compound  space group  case  measured  functional  remark  result
Ni3Cu2Ge  Cmmm, #65  -  -  r2SCAN  -  cell volume per atom 11.2 Å³/atom
Ga2AlInAs3Sb  Cm  -  -  LDA  -  cell volume per atom 24.9 Å³/atom
Ag2Zn2AlGaSe6  P1  -  -  BEEF-vdW  -  cell volume per atom 25.5 Å³/atom
Ga2AlPSb2  I-4m2, #119  -  -  PBEsol  -  lowest zone-centre optic mode frequency (negative when imaginary) 54.34 cm⁻¹
HgPbSn2Te4  P2/m, #10  -  -  PBEsol  -  Hill shear modulus 14.06 GPa; Young's modulus E in the Hill approximation 38.38 GPa; polycrystalline Poisson's ratio ν (Hill average) 0.365; longitudinal wave velocity of the polycrystalline aggregate 2.903 km/s; transverse elastic wave velocity in the polycrystal 1.339 km/s; θD from elastic constants 143.6 K
In4P3As  P3m1  +2.4% uniaxial strain along [0001], other dimensions held  -  GFN1-xTB (tight binding)  -  E(ε) − E(0) 5.486 meV per atom; tension-positive uniaxial stress 2.681 GPa
MoPt8  I4/mmm  -  -  PBEsol  -  density of states within about 0.2 eV of the Fermi energy 0.988 states/eV per atom; Hill shear modulus 97.42 GPa; Young's modulus E in the Hill approximation 262.9 GPa; C11 417.0 GPa; C12 207.7 GPa; C13 243.9 GPa
SrLa2CSn  P4/mmm, #123  -  -  HISS  -  density of states within about 0.4 eV of the Fermi energy 0.159 states/eV per atom
Ba2MgO3  Immm, #71  -  -  PBEsol  doubtful: two programs disagree under PBEsol  cell volume per atom 16.6 Å³/atom
MgLuCuP2  P3m1, #156  -  -  r2SCAN  without LO-TO splitting  highest-frequency Γ mode without LO–TO splitting 367 cm⁻¹
Zn6SnO8  Fm-3m, #225  -  -  PBEsol  -  lowest zone-centre optic mode frequency (negative when imaginary) 57.50 cm⁻¹; optical anisotropy Δn (ne − no) 0.000
Pt4AuCuSn2  Amm2  -  -  SevenNet-l3i5 (machine-learned potential)  -  lowest zone-centre optic mode frequency (negative when imaginary) 28.16 cm⁻¹
GeMo2SiSb2  P-4m2, #115  -  -  optB86b-vdW  -  cell volume per atom 18.0 Å³/atom
CoTe  P6_3/mmc, #194  fixed CrTe cell  -  optB86b-vdW  -  density of states within about 0.2 eV of the Fermi energy 1.257 states/eV per atom; mean carrier speed at the Fermi energy 2.625 10⁵ m/s; spin polarisation in the vicinity of the Fermi level -39.32 %; maximum local spin moment 1.161 μB
luzonite-type InGa3N4  -  uniaxial strain ε = +2% along [110]  In0.25Ga0.75N (alloy, wurtzite, P63mc): band gap = 2.71 eV (film, spectroscopic ellipsometry)  r2SCAN  -  computed band gap Eg 1.23 eV
TaNbCo6Al4  I4/mmm  -1.5% biaxial strain in the (001) plane  -  PBEsol  without LO-TO splitting  highest-frequency Γ mode without LO–TO splitting 422 cm⁻¹
Pt2CoAl3  P4/mmm, #123  uniaxial strain ε = -1.5% along [110]  -  PBEsol  -  cell volume per atom 13.2 Å³/atom
TiZr2Pt  Ama2, #40  -  -  HSE06  -  formation energy from the elements -0.61 eV atom⁻¹
CsHS  P2_1/m, #11  -  -  PET-OMAD-S (machine-learned potential)  -  cell volume per atom 29.4 Å³/atom
YAuOS  R-3m  -  -  PBEsol  doubtful: the cell is unstable against strain in DFT  C11 140.3 GPa; C12 122.4 GPa; C13 101.5 GPa; C33 139.0 GPa; C44 -28.18 GPa
Ag2CdSiO4  I-42m, #121  -  -  PBEsol  -  formation energy from the elements -1.30 eV atom⁻¹
AlInN2  P-4m2, #115  +3% strain along [100], no Poisson relaxation  -  r2SCAN  -  mean nearest-neighbor separation 1.992 Å; smallest first-neighbour distance of nitrogen 1.928 Å; maximum first-shell bond length around nitrogen 2.166 Å
quaternary Heusler MnCoNiSn  F-43m  -  -  RPA@PBEsol  doubtful: it includes the strain energy of another functional's geometry  formation energy from the elements -0.20 eV atom⁻¹
Sc8S5O7  C2, #5  -  -  DD-RSH-CAM  -  computed band gap Eg 3.42 eV